Simulation summary

When CaZrO3 (Pm-3m) is measured, a = 4.02 Å (diffraction). When CaZrO3 (perovskite type, Pnma) is measured, the density is 4.621 g/cm³ (X-ray cell volume). At the r2SCAN level, cubic CaZrO3 shows a lattice parameter a of 4.112 Å, a ρ_calc of 4.283 g/cc and a ⟨d_NN⟩ of 2.226 Å.